Computed values

Q: What does EV93 give for mercury at the silver position in Ag2MgSiSSe3 [Cm] (1 out of 8) (remark: doubtful)?
A: The calculated largest E_g near the Fermi energy is 0.689 eV.

Q: What does HSE06 give for a neutral gallium-on-indium antisite (site 3 of 4) in Al2GaIn4N7 [Cm] (calculated in a cell of 28 atoms)?
A: The calculated largest E_g near the Fermi energy is 1.761 eV and the calculated gap between the highest occupied and lowest unoccupied levels is 1.761 eV.

In experiments on undoped PtS2 (P-3m1), the band gap is 0.7 eV (powder, quoted from Hulliger).
Q: What does r2SCAN give for Pd substituting for Pt in 1T-PtS2 [P-3m1] (1 in 9)?
A: The calculated largest E_g near the Fermi energy is 0.572 eV and the calculated gap between the highest occupied and lowest unoccupied levels is 0.572 eV.

Task: estimate the WC result for zirconium at the niobium position in CoNbGe [F-43m] (1 out of 8).
Answer: calculated largest E_g near the Fermi energy 1.019 eV and calculated gap between the highest occupied and lowest unoccupied levels 0.000 eV

Task: estimate the HSE06 result for indium at the boron position in AlAg2BS4 [I-4] (1 out of 5).
Answer: calculated largest E_g near the Fermi energy 2.984 eV and calculated gap between the highest occupied and lowest unoccupied levels 2.984 eV

Task: estimate the RS-DDH result for IrNaRb2Cl6 [I4/m].
Answer: calculated largest E_g near the Fermi energy 4.517 eV and calculated gap between the highest occupied and lowest unoccupied levels 4.517 eV

When GaSe (P-6m2) is measured, the band gap is 2.1 eV (layered bulk, photoluminescence).
Task: estimate the HSE06 result for epsilon-gallium selenide.
Answer: calculated largest E_g near the Fermi energy 1.837 eV and calculated gap between the highest occupied and lowest unoccupied levels 1.837 eV

Task: estimate the r2SCANh result for iron at the silicon position in HgAg2SiS3Se [Cm] (1 out of 4).
Answer: calculated largest E_g near the Fermi energy 0.814 eV, calculated gap between the highest occupied and lowest unoccupied levels 0.000 eV, net spin magnetisation per cell 4 μ_B and maximum local spin moment 3.644 μ_B

Q: What does r2SCAN+SOC give for a neutral sulfur monovacancy (next to 3 Cd and 1 Zn) in ZnCd3S3Se [Amm2] (calculated in a cell of 32 atoms)?
A: The calculated largest E_g near the Fermi energy is 1.812 eV and the calculated gap between the highest occupied and lowest unoccupied levels is 1.812 eV.

Q: What does HSE06 give for bismuth at the niobium position in double perovskite strontium aluminum niobate (1 out of 4)?
A: The calculated largest E_g near the Fermi energy is 3.769 eV and the calculated gap between the highest occupied and lowest unoccupied levels is 3.769 eV.

Task: estimate the r2SCAN result for S substituting for O (2-fold site) in NaCdVO4 [Cmcm] (1 in 16).
Answer: calculated largest E_g near the Fermi energy 3.109 eV and calculated gap between the highest occupied and lowest unoccupied levels 3.109 eV

Experimentally, Ag2BaGeS4 (tetragonal, I-42m) has a band gap of 2.02 eV.
Q: What does r2SCAN give for Ag2BaGeS4 [I222]?
A: The calculated largest E_g near the Fermi energy is 1.075 eV and the calculated gap between the highest occupied and lowest unoccupied levels is 1.075 eV.

Task: estimate the HSE06+D3(BJ) result for Zr3HfS4Se4 [P1].
Answer: calculated largest E_g near the Fermi energy 0.890 eV and calculated gap between the highest occupied and lowest unoccupied levels 0.890 eV

Task: estimate the r2SCAN result for boron at the carbon position (site 2 of 4) in sodium tricyanomethanide [P-1] (doped with 12.5% boron) (remark: doubtful: the run may have ended in a false, metastable or unconverged electronic or spin state).
Answer: calculated largest E_g near the Fermi energy 3.018 eV

Task: estimate the N12 result for In2Cs2As2O [C2/m].
Answer: calculated largest E_g near the Fermi energy 0.933 eV and calculated gap between the highest occupied and lowest unoccupied levels 0.933 eV

In the lab, undoped Zn3V2O8 (Cmce) shows a band gap of 2.96 eV (powder, UV-vis absorption edge with integrating sphere).
Q: What does DSH give for Te substituting for V in Zn3V2O8 [Cmce] (1 in 4)?
A: The calculated largest E_g near the Fermi energy is 2.730 eV, the calculated gap between the highest occupied and lowest unoccupied levels is 2.730 eV, the net spin magnetisation per cell is 1 μ_B and the maximum local spin moment is 0.392 μ_B.

As measured, AlGa2N3 (alloy, P63mc) has a band gap of 4.09 eV (film, photoluminescence peak).
Task: estimate the HSE06 result for AlGa2N3 [P3m1].
Answer: calculated largest E_g near the Fermi energy 3.778 eV and calculated gap between the highest occupied and lowest unoccupied levels 3.778 eV

Task: estimate the LDA result for platinum at the silver position in AgIF6 [Fm-3m] (1 out of 4) (remark: doubtful).
Answer: calculated largest E_g near the Fermi energy 1.218 eV

Q: What does M08-SO give for vanadium at the cadmium position (next to 4 Te) in Hg2Cd3Se2Te3 [Cm] (1 out of 9) (remark: doubtful: the run may have ended in a false, metastable or unconverged electronic or spin state)?
A: The calculated largest E_g near the Fermi energy is 1.686 eV, the calculated gap between the highest occupied and lowest unoccupied levels is 1.686 eV, the net spin magnetisation per cell is 1 μ_B and the maximum local spin moment is 2.331 μ_B.

Q: What does PBEsol give for Cd4BeTe5 [Imm2] (remark: doubtful: it relaxed to a cell whose proportions differ from the given one's by over 8%)?
A: The calculated largest E_g near the Fermi energy is 0.954 eV and the calculated gap between the highest occupied and lowest unoccupied levels is 0.954 eV.

Task: estimate the HSE06 result for C substituting for P (site 3 of 6) in In5Al2NP6 [P1] (1 in 12).
Answer: calculated largest E_g near the Fermi energy 0.784 eV and calculated gap between the highest occupied and lowest unoccupied levels 0.000 eV

When undoped ZnTiO3 (R-3) is measured, the band gap is 3.1 eV.
Task: estimate the HSE06 result for Ge substituting for Zn in ilmenite-type ZnTiO3 [R-3] (1 in 8) (remark: doubtful).
Answer: calculated largest E_g near the Fermi energy 2.690 eV

Q: What does r2SCAN+D4 give for Ga7InP2As6 [Cmm2]?
A: The calculated largest E_g near the Fermi energy is 1.124 eV and the calculated gap between the highest occupied and lowest unoccupied levels is 1.124 eV.

Task: estimate the r2SCAN+rVV10 result for a neutral Cl interstitial in MgMnBi2S4Cl2 [C2/m] (30-atom cell) (remark: not the ground state).
Answer: calculated largest E_g near the Fermi energy 0.867 eV and calculated gap between the highest occupied and lowest unoccupied levels 0.000 eV

Q: What does PBEsol give for MgCd3Zn2O6 [Cm]?
A: The calculated largest E_g near the Fermi energy is 0.308 eV and the calculated gap between the highest occupied and lowest unoccupied levels is 0.308 eV.

Task: estimate the HISS result for a sheet of Sb2SeTe2.
Answer: calculated largest E_g near the Fermi energy 1.043 eV and calculated gap between the highest occupied and lowest unoccupied levels 1.043 eV

Experimentally, undoped Pb3O4 (P42/mbc) has a band gap of 2.1 eV (powder, optical).
Q: What does PBEsol give for copper at the lead position (site 2 of 2) in red lead [Pbam] (1 out of 12)?
A: The calculated largest E_g near the Fermi energy is 0.496 eV and the calculated gap between the highest occupied and lowest unoccupied levels is 0.496 eV.

Task: estimate the HSE06 result for N substituting for O in CaLa2O4 [Fd-3m] (1 in 32) (remark: doubtful).
Answer: calculated largest E_g near the Fermi energy 2.265 eV

In experiments on NiWO4 (P2/c), the optical gap is 3.0 eV (from a Tauc plot that assumes an indirect gap, at room temperature, by optical absorption, on a platelet of compacted powder).
Q: What does HSE06 give for sodium at the tungsten position in nickel tungstate [P2/c] (1 out of 4) (remark: not the ground state)?
A: The calculated largest E_g near the Fermi energy is 0.618 eV, the calculated gap between the highest occupied and lowest unoccupied levels is 0.573 eV, the net spin magnetisation per cell is 5 μ_B and the maximum local spin moment is 1.028 μ_B.

Task: estimate the GW (G0W0 from r2SCAN) result for HgCu2SiS4 [Pmn21].
Answer: calculated largest E_g near the Fermi energy 1.048 eV and calculated gap between the highest occupied and lowest unoccupied levels 1.048 eV

Task: estimate the r2SCAN0 result for a neutral magnesium monovacancy (site 2 of 2) in ZnCd3Mg2Se6 [Cm] (calculated in a cell of 36 atoms).
Answer: calculated largest E_g near the Fermi energy 2.051 eV and maximum local spin moment 0.348 μ_B

Task: estimate the HSE06 result for ZrLi2Na2O4 [C2/m].
Answer: calculated largest E_g near the Fermi energy 5.092 eV and calculated gap between the highest occupied and lowest unoccupied levels 5.092 eV